DFT results

formula; symmetry; system; experimental value; method; remark; calculated bandgap energy [eV]
LiO3Ru; Pnma, orthorhombic; (001)-oriented surface, 10.0 Å film; -; HSE06; doubtful; 0.42
Ag2In2Sn; P4/mbm, tetragonal; (101)-oriented surface, 6.1 Å film; -; HSE06; -; 0.00
O3PbSn; C2/m, monoclinic; (100)-oriented surface, 12.5 Å film; bulk O3PbSn (Fd-3m): band gap = 2.8 eV (powder, UV-vis diffuse reflectance); HSE06; -; 3.16
SSnTe; P2_1/m, monoclinic; -; -; HSEsol; -; 0.00